Calculated properties

| Formula | Theory | Formation enthalpy [eV per atom] | experiment |
|---|---|---|---|
| orthorhombic Cs<sub>2</sub>SO<sub>4</sub> | BLYP | -1.80 | formation enthalpy = -1443 kJ/mol, or -2.1366 eV/atom (298 K) |
| alpha-Al<sub>3</sub>Y | r2SCANh | -0.48 | formation enthalpy = -186 kJ/mol (give or take 0.019, at 298 K, by high-temperature Calvet calorimetry) |